Simulation summary

Task: estimate the DFT (LDA) result for AgPt (P-6m2).
Answer: formation energy -0.03 eV per atom

Task: estimate the rSCAN result for AlIr (P3m1) (keeping the NiAl lattice).
Answer: density of states within about 0.2 eV of the Fermi level 0.461 states/eV per atom

Q: What does hybrid DFT (HSE06) give for BeSe3Te2Zn4 (Imm2)?
A: The theoretical smallest direct gap is 2.226 eV.

Q: What does rev-vdW-DF2 give for AlIn4N2P3 (Cm) (remark: doubtful: it includes the strain energy of another functional's geometry)?
A: The energy of mixing from In4AlP5 and In4AlN5 in the Imm2 structure is 99.88 meV/atom.

Q: What does hybrid DFT (HSE06) give for Ir3Ta (P63/mmc)?
A: The volume is 14.6 Å³ per atom.
In experiments on Ir3Ta (Pm-3m), the volume is 14.70 Å³/atom (diffraction).

Q: What does r²SCAN+D4 give for AsMg2O6Sb (Cmcm)?
A: The mean electronic relative permittivity is 3.331 and the long-wavelength refractive index (mean over directions) is 1.825.

Task: estimate the optB88-vdW result for Ni9Cu2Ag (C2/m).
Answer: magnetic moment 0.39 μB per atom

Q: What does AM05 give for Ga3Ge2Y3Zn (P-62m)?
A: The volume is 19.4 Å³ per atom.

Q: What does PET-MAD-S 1.6 (machine-learned potential) give for Al6IrLa (P4/mmm)?
A: The lowest optical phonon at the zone centre (negative if imaginary) is 88.76 cm⁻¹.

Q: What does DFT-PBEsol give for CuTi2V (P42/mmc)?
A: The lowest optical phonon at the zone centre (negative if imaginary) is 150.3 cm⁻¹.

Q: What does rVV10 give for Ti3Se2S4 (C2/m) (at 4 GPa) (remark: without LO-TO splitting)?
A: The highest zone-center phonon is 361 cm⁻¹.

Task: estimate the rVV10 result for InS3Sb (Cmc21).
Answer: volume 24.8 Å³ per atom